Calculated properties

formula, symmetry, case, functional, result, experimental value
Ce2Rh4Pt2B, P4/mmm, -, r²SCAN, elastic shear modulus 57 GPa; Young's modulus 154 GPa, -
InSnF3 (indium tin fluoride), "Cm, no. 8", -, the RPA on formation and cohesion (on r2SCAN's orbitals), cohesive energy in the random-phase approximation 3.64 eV atom⁻¹, -
Ti4Sn, Imma, (013) surface, r²SCAN, surface energy σ 1.7 J/m2, -
Cr3P (chromium phosphide), "I-4, no. 82", -, GGA-PBEsol, formation enthalpy -0.4 eV atom⁻¹, "formation enthalpy -184 kJ/mol, or -0.477 eV per atom (give or take 0.017, at 298 K, from vapour pressures by Knudsen effusion)"
V-W compound VW, "Pm-3m, no. 221", -, r²SCAN, volume per atom 14 Å^3/atom, -
LaPS3, Pna21, -, HSE, calculated electronic band gap 2.3 eV, -
Tc3Co, P63/mmc, (20-21) surface, r²SCAN, WF 4.9 eV, -
La3AlO6, Cmc21, -, r²SCAN, volume per atom 16 Å^3/atom, -
Mg2Sc3CrS8 (magnesium scandium chromium sulfide), "R-3m, no. 166", -, r²SCAN, calculated density 2.79 g/cm³; decomposition energy (negative if stable) 21 meV/atom; E_coh 4.88 eV atom⁻¹, -
SrSc2O (strontium scandium oxide), "R-3m, no. 166", -, r²SCAN, volume per atom 21 Å^3/atom, -
CaLaFeMoO6, Pc, -, r2SCAN+U, formation enthalpy -2.7 eV atom⁻¹, -
α-ThSi2-type lanthanum digermanide, "I41/amd, no. 141", -, r²SCAN, B_0 70 GPa, -
LiMgH3, R3c, -, HSE, calculated electronic band gap 5.1 eV, -
Ta-Mo-Co compound TaMoCo6, "P-6m2, no. 187", -, r²SCAN, elastic shear modulus 110 GPa; Young's modulus 284 GPa, -
ilmenite-type SnTiO3, -, -, HSE06+D3, magnetization M 0.0 μ_B/atom, -
Bi3AsTe6, "R3m, no. 160", -, HSE, calculated minimum direct band gap 0.85 eV; calculated density 7.10 g/cm³; decomposition energy (negative if stable) 30 meV/atom, -